DFT results

AlGa2InO6 (space group Cm)
functional: MACE-MPA-0+D3(BJ) (machine-learned potential)
VRH shear modulus G: 71.46 GPa
isotropic Young's modulus in the Voigt–Reuss–Hill (VRH) scheme: 183.7 GPa

Cd3ZnBe2SSe5 (space group P3m1)
functional: PET-OMAD-S (machine-learned potential)
VRH shear modulus G: 22.65 GPa
isotropic Young's modulus in the Voigt–Reuss–Hill (VRH) scheme: 60.32 GPa
elastic stiffness coefficient c11: 83.09 GPa
elastic stiffness coefficient c12: 43.70 GPa
elastic stiffness coefficient c13: 39.58 GPa
elastic stiffness coefficient c33: 135.2 GPa

FeCr5Se3Te3 (space group P3m1)
functional: PET-OMat-S (machine-learned potential)
VRH shear modulus G: 20.49 GPa
isotropic Young's modulus in the Voigt–Reuss–Hill (VRH) scheme: 54.90 GPa
elastic stiffness coefficient c11: 92.11 GPa
elastic stiffness coefficient c12: 53.68 GPa
elastic stiffness coefficient c13: 39.96 GPa
elastic stiffness coefficient c33: 71.81 GPa

RuGe (space group Pm-3m)
functional: PET-OMat-S (machine-learned potential)
VRH shear modulus G: 66.63 GPa
isotropic Young's modulus in the Voigt–Reuss–Hill (VRH) scheme: 179.9 GPa
elastic stiffness coefficient c11: 375.7 GPa
elastic stiffness coefficient c12: 113.0 GPa
elastic stiffness coefficient c44: 40.74 GPa
Poisson's ratio (Voigt–Reuss–Hill average): 0.350

W2CuCdO8 (space group P2)
functional: SevenNet-0 (machine-learned potential)
VRH shear modulus G: 29.73 GPa
isotropic Young's modulus in the Voigt–Reuss–Hill (VRH) scheme: 79.36 GPa
Poisson's ratio (Voigt–Reuss–Hill average): 0.335
longitudinal acoustic velocity (polycrystalline average): 4.027 km s⁻¹
v_t (polycrystal): 2.006 km s⁻¹
Debye temperature from elastic wave velocities: 288.1 K

SnSSe (space group P3m1), on the lattice of GeSSe
functional: optB88-vdW
VRH shear modulus G: 29.40 GPa
isotropic Young's modulus in the Voigt–Reuss–Hill (VRH) scheme: 77.25 GPa
elastic stiffness coefficient c11: 173.2 GPa
elastic stiffness coefficient c12: 60.33 GPa
elastic stiffness coefficient c13: 35.61 GPa

Cd3SeTe2 (space group I-4m2)
functional: Stillinger-Weber (force field)
VRH shear modulus G: 22.72 GPa
isotropic Young's modulus in the Voigt–Reuss–Hill (VRH) scheme: 58.51 GPa
elastic stiffness coefficient c11: 77.92 GPa
elastic stiffness coefficient c12: 25.40 GPa
elastic stiffness coefficient c13: 34.08 GPa
elastic stiffness coefficient c33: 70.09 GPa

NbTiCN (space group P4/mmm)
functional: MACE-MPA-0 (machine-learned potential)
VRH shear modulus G: 174.3 GPa
isotropic Young's modulus in the Voigt–Reuss–Hill (VRH) scheme: 436.9 GPa
elastic stiffness coefficient c11: 507.3 GPa
elastic stiffness coefficient c12: 255.3 GPa
elastic stiffness coefficient c13: 111.7 GPa
elastic stiffness coefficient c33: 685.5 GPa
experiment: NbTiCN (alloy, Fm-3m): Young's modulus 460 GPa (sound velocity)

ZrSnO3 (space group Pm-3m)
functional: PET-OMAD-S (machine-learned potential)
VRH shear modulus G: 72.41 GPa
isotropic Young's modulus in the Voigt–Reuss–Hill (VRH) scheme: 189.3 GPa
elastic stiffness coefficient c11: 319.1 GPa
elastic stiffness coefficient c12: 86.12 GPa
elastic stiffness coefficient c44: 52.14 GPa
Poisson's ratio (Voigt–Reuss–Hill average): 0.307

IrCo3Si4 (space group R3)
functional: MACE-MPA-0 (machine-learned potential)
VRH shear modulus G: 115.3 GPa
isotropic Young's modulus in the Voigt–Reuss–Hill (VRH) scheme: 300.2 GPa
elastic stiffness coefficient c11: 396.8 GPa
elastic stiffness coefficient c12: 165.7 GPa
elastic stiffness coefficient c13: 176.5 GPa
elastic stiffness coefficient c33: 435.8 GPa

6H-SiC, started as P63mc
functional: SevenNet-l3i5+D3(BJ) (machine-learned potential)
VRH shear modulus G: 125.0 GPa
isotropic Young's modulus in the Voigt–Reuss–Hill (VRH) scheme: 314.6 GPa
elastic stiffness coefficient c11: 399.2 GPa
elastic stiffness coefficient c12: 156.4 GPa
elastic stiffness coefficient c13: 96.77 GPa
elastic stiffness coefficient c33: 457.5 GPa
experiment: shear modulus 183 GPa (α (mainly 6H), ceramic, pressureless sintered with B, residual graphite, density 3.163 g/cm3, ultrasonic wave speeds), Young's modulus 450 GPa (6H, approximate value), C11 501 GPa (6H), C12 95 GPa (6H, single crystal), C13 52 GPa (6-layer polytype, single crystal, 300 K), C33 564 GPa (6H, 70 to 300 K)

GaAl2In2P5 (space group C2)
functional: GFN1-xTB (tight binding)
VRH shear modulus G: 32.70 GPa
isotropic Young's modulus in the Voigt–Reuss–Hill (VRH) scheme: 85.00 GPa

Zn2SnGeN4 (space group Pc)
functional: PET-OMat-S (machine-learned potential)
VRH shear modulus G: 76.60 GPa
isotropic Young's modulus in the Voigt–Reuss–Hill (VRH) scheme: 194.8 GPa
Poisson's ratio (Voigt–Reuss–Hill average): 0.271
longitudinal acoustic velocity (polycrystalline average): 6.319 km s⁻¹
v_t (polycrystal): 3.539 km s⁻¹
Debye temperature from elastic wave velocities: 500.9 K

wurtzite GaSb (space group P63mc), on the lattice of AlSb
functional: DFT (PBE)
VRH shear modulus G: 28.11 GPa
isotropic Young's modulus in the Voigt–Reuss–Hill (VRH) scheme: 69.16 GPa
elastic stiffness coefficient c11: 83.49 GPa
elastic stiffness coefficient c12: 26.34 GPa
elastic stiffness coefficient c13: 17.00 GPa
elastic stiffness coefficient c33: 97.27 GPa
experiment: unstrained GaSb (F-43m): shear modulus 34 GPa (polycrystal, 298 K); unstrained GaSb (sphalerite, F-43m): Young's modulus 76 GPa

ordered In0.5Ga0.5P (space group P-4m2), on the lattice of InGaAs2
functional: DFT-LDA
VRH shear modulus G: 37.81 GPa
isotropic Young's modulus in the Voigt–Reuss–Hill (VRH) scheme: 87.97 GPa
elastic stiffness coefficient c11: 98.23 GPa
elastic stiffness coefficient c12: 6.36 GPa
elastic stiffness coefficient c13: 25.00 GPa

rock-salt GaAs (space group Fm-3m)
functional: GFN1-xTB (tight binding)
VRH shear modulus G: 21.48 GPa
isotropic Young's modulus in the Voigt–Reuss–Hill (VRH) scheme: 58.30 GPa
energy relative to zinc blende: 213.9 meV atom⁻¹
Poisson's ratio (Voigt–Reuss–Hill average): 0.357
longitudinal acoustic velocity (polycrystalline average): 3.977 km s⁻¹
v_t (polycrystal): 1.875 km s⁻¹
experiment: GaAs (F-43m): shear modulus 46.6 GPa, Young's modulus 116 GPa, longitudinal speed of sound 5.24 km/s, transverse speed of sound 3.35 km/s (300 K); GaAs (sphalerite, F-43m): Poisson's ratio 0.29